Computed values

According to r2SCAN, tiemannite (HgSe) has an atomic volume of 29.5 Å³/atom. In the lab, it shows a volume of 27.98 Å³/atom (diffraction).

According to GAM, Y4HfC5 (I4/m, no. 87) has an atomic volume of 15.6 Å³/atom.